First-principles data

compound & symmetry & system & functional & result & experimental value \\
\hline
orthorhombic MgZrAuIn & No. 47 & - & r2SCAN & minimum magnesium–gold bond distance d$_{min}$ 2.99 Å; minimum zirconium–indium bond distance d$_{min}$ 2.99 Å & - \\
P & Pmna & - & r2SCAN+rVV10 & average volume per atom 20.9 Å^3/atom & P (Cmce): volume = 19.03 Å³/atom (293 K, diffraction) \\
orthorhombic Ca$_2$LaTaN$_4$ & No. 31 & - & r2SCAN & hole eff. mass (a direction) 1.1 m₀; hole eff. mass (c direction) 2.7 m₀; hole effective mass along [010] 30 m₀ & - \\
Zr6NiSe2 & P-62m & - & r2SCAN & elastic stiffness constant C$_{11}$ 214 GPa; elastic stiffness constant C$_{12}$ 81.4 GPa; elastic stiffness constant C$_{13}$ 88.7 GPa; elastic stiffness constant C$_{33}$ 203 GPa; elastic stiffness constant C$_{44}$ 75.1 GPa & - \\
Ti4VGe3 & I4/mcm & - & r2SCAN & maximum integrated spin magnetization within an atomic sphere 0.90 Bohr magnetons & - \\
monoclinic TiTa & No. 11 & - & r2SCAN & bulk modulus K 146 GPa & - \\
CsAg2VO4 & I-42m & - & r2SCAN & energy spacing of the two uppermost valence bands 0.41 eV & - \\
CsEuO2 & P63/mmc & - & r2SCAN & magnetization 0.90 T & - \\
ScAg2Al & P63/mmc & - & r2SCAN & average interband contribution to Im(ε) in the 800–2500 nm range 28 & - \\
orthorhombic LaCoAl$_4$ & No. 63 & - & r2SCAN & imaginary part of the interband dielectric function at 3 eV 17; imaginary part of the interband dielectric function at 5 eV 8.7 & - \\
orthorhombic TiRuRhIr & No. 47 & 99Ru Mössbauer parameters & r2SCAN & Ru Mössbauer isomer shift with respect to ruthenium metal -0.05 mm/s; quadrupolar coupling constant at the Ru nucleus 0.05 mm/s; Ru-site V$_{zz}$ 0.65 ×10²¹ V/m²; asymmetry parameter η of the Ru EFG tensor 0.82 & - \\
triclinic Pb$_3$P$_4$O$_{13}$ & No. 2 & - & r2SCAN & elastic stiffness constant C$_{44}$ 31.3 GPa; elastic stiffness constant C$_{55}$ 30.3 GPa; elastic stiffness constant C$_{66}$ 25.8 GPa; elastic stiffness constant C$_{14}$ 8.7 GPa; elastic stiffness constant C$_{15}$ 9.3 GPa; elastic stiffness constant C$_{16}$ 2.1 GPa & - \\
orthorhombic Zr$_6$Cu$_5$Al & No. 71 & - & r2SCAN & minimum zirconium–copper bond distance d$_{min}$ 2.76 Å; minimum zirconium–aluminum bond distance d$_{min}$ 2.88 Å & - \\
monoclinic KAc(NH$_2$)$_4$ & No. 15 & - & r2SCAN & calculated electronic band gap 2.86 eV & - \\
InV4Te8 & F-43m & - & r2SCAN+rVV10 & magnetization 0.23 T; spin polarization at E$_F$ 86 % & - \\
Cu4Zn3Ga & P4/mmm & - & r2SCAN & width of the hyperbolic frequency range 0.00 eV; average interband contribution to Im(ε) in the 800–2500 nm range 7.1 & - \\